DFT results

| formula | symmetry | system | theory | remark | result | lab value |
|---|---|---|---|---|---|---|
| MnNiPtAl | F-43m | - | HSE06 | doubtful: the run may have ended in a false, metastable or unconverged electronic or spin state | net magnetic moment μ 1.40 Bohr magnetons per atom | - |
| ZrBi2CaO6 | R3, rhombohedral | external pressure of 3 GPa | LDA | - | ε∞ (isotropic average) 5.708; orientationally averaged refractive index in the long-wavelength limit 2.389; birefringence (ne − no) -0.088 | - |
| Co4SbAs3S4 | P1, triclinic | - | PET-OMat-S+D3(BJ) (machine-learned potential) | - | cell volume per atom 14.5 Å³/atom | - |
| full-Heusler SnCo2Sc | - | external pressure of 10 GPa | HSE06 | doubtful; without LO-TO splitting | ω_max(Γ) 291 1/cm | - |
| Al2Mg2Te4Se | P-3m1, trigonal | -0.5% [1-100] uniaxial strain | HSE06+D3 | - | cell volume per atom 28.3 Å³/atom | - |
| Sr2Ra4Se5S | C2/m, monoclinic | - | PET-MAD-S 1.6+D3(BJ) (machine-learned potential) | - | cell volume per atom 35.6 Å³/atom | - |
| Au2Ag2SnSb | R3m | - | r2SCAN | - | DOS near EF (about ±0.2 eV) 0.317 states/eV per atom; directionally averaged bare plasma frequency 5.736 eV; ħω_p,ab 5.658 eV; Drude plasma frequency for light polarized along c 5.889 eV; orientationally averaged ρλ figure of merit 14.33 10⁻¹⁶ Ω m²; ab-plane ρ × λ 14.63 10⁻¹⁶ Ω m² | - |
| BaLaTi2O6 | P4/mmm | - | HSE06 | - | calculated energy band gap 0.00 eV | - |
| SnCd7 | Fm-3m, cubic | lattice parameters set to Ag7Sn values | PBEsol | - | DOS near EF (about ±0.2 eV) 0.303 states/eV per atom | - |
| scandium monoselenide (ScSe) | P-6m2, hexagonal | - | LAK | - | cell volume per atom 21.4 Å³/atom | ScSe (Fm-3m): volume 20.09 Å³/atom (diffraction) |
| WZrGe2 | P-6m2 | on the lattice of WTiGe2 | vdW-DF3-opt2 | doubtful | DOS near EF (about ±0.2 eV) 0.561 states/eV per atom | - |
| Mo2WTa | C2/m, monoclinic | - | r2SCAN | - | electron-phonon resistivity at 300 K 4.5 μΩ·cm | - |
| Sn2STeSe2 | Cm, monoclinic | - | optPBE-vdW | - | calculated lowest direct band-gap energy E_dir 1.052 eV | - |
| HgCdSTe | Cm, monoclinic | - | optB88-vdW | - | E_form -0.34 eV per atom | - |
| Ir4EuSrGe4 | Cmmm, orthorhombic | - | PBEsol | - | E_form -0.70 eV per atom | - |
| Al5InN4As2 | R3, rhombohedral | +1.6% biaxial strain parallel to (0001) | r2SCAN | - | lowest zone-centre optic mode frequency (negative when imaginary) 93.24 1/cm; ε∞ (isotropic average) 6.377; orientationally averaged refractive index in the long-wavelength limit 2.525 | - |